Simulation summary

[HSE06] BaMg2N2 in P-3m1, no. 164: volume = 16 Å³/atom
[r2SCAN+D4] WMo6 in R-3m, no. 166: volume = 16 Å³/atom
[r2SCAN] Ni3B in Pnma, no. 62: volume = 9 Å³/atom; vs experiment: volume = 9.48 Å³/atom (293 K, diffraction)
[r2SCANh] CdSb2 in I4122, no. 98: volume = 32 Å³/atom
[r2SCAN+U+rVV10] YCuO3 in Pnma, no. 62: volume = 11 Å³/atom
[HSE06] NaBO2 in I-42d: volume = 8 Å³/atom; vs experiment: NaBO2 (R-3c): volume = 11.08 Å³/atom (diffraction)
[r2SCAN] Ti3WO in P4/mmm, no. 123: volume = 14 Å³/atom
[r2SCAN+rVV10] KSrTiTaO6 in P4mm, no. 99: volume = 12 Å³/atom
[r2SCAN] Mg4BeSi10O25 in P2/c, no. 13: volume = 12 Å³/atom
[r2SCAN] ordered Na3BiMgHg0.5Cd0.5O6 in P2, no. 3: volume = 12 Å³/atom
[r2SCAN0] K2Hf3O6(O2) in P21/m: volume = 15 Å³/atom
[OFR2] MoZnGa2 in I4/mmm, no. 139: volume = 14 Å³/atom
[r2SCAN] Sr5Ca4MgTe10 in P-1, no. 2: volume = 34 Å³/atom
[r2SCAN] ordered NiGa0.75Al0.25 in Im-3m, no. 229: volume = 12 Å³/atom
[r2SCAN] TaNb8O in Immm, no. 71: volume = 17 Å³/atom
[HSE06] RbSc5Te8 in C2/m, no. 12: volume = 32 Å³/atom
[r2SCAN+rVV10] orthorhombic perovskite BaHfS3: volume = 24 Å³/atom
[r2SCAN] CoBe4Si in F-43m, no. 216: volume = 8 Å³/atom
[r2SCAN] CaAl9Bi2Sb7Te in R3m, no. 160: volume = 30 Å³/atom
[r2SCAN] CsNaCaI3Br in Pnma: volume = 41 Å³/atom
[r2SCAN] post-perovskite MgSiO3: volume = 8 Å³/atom; vs experiment: MgSiO3 (Pbca): volume = 10.40 Å³/atom (diffraction)
[HSE06+D3] MgMo2(OH)Te4Cl in P3m1: volume = 19 Å³/atom
[r2SCAN] LiZn2InS4 in I-42m, no. 121: volume = 21 Å³/atom
[r2SCAN+rVV10] ordered Ga0.5Al0.5Sb in R3m, no. 160: volume = 29 Å³/atom
[PBEsol] Zr5ReOs4 in R-3m: volume = 17 Å³/atom
[HSE06] Sc2Ga2O5 in P63/mmc, no. 194: volume = 12 Å³/atom
[r2SCAN] Mg2IrAg in P63/mmc, no. 194: volume = 18 Å³/atom
[r2SCAN] CoTiN2 in I-42d, no. 122: volume = 11 Å³/atom
[r2SCAN+rVV10] Tl2Hg2ZnS4 in Pbcn: volume = 25 Å³/atom
[r2SCAN+rVV10] SiOF6 in Cm, no. 8: volume = 14 Å³/atom
[r2SCAN] Cs2TiMo3O12 in C2, no. 5: volume = 20 Å³/atom
[PBEsol] CaMg2Si4As6 in P312, no. 149: volume = 22 Å³/atom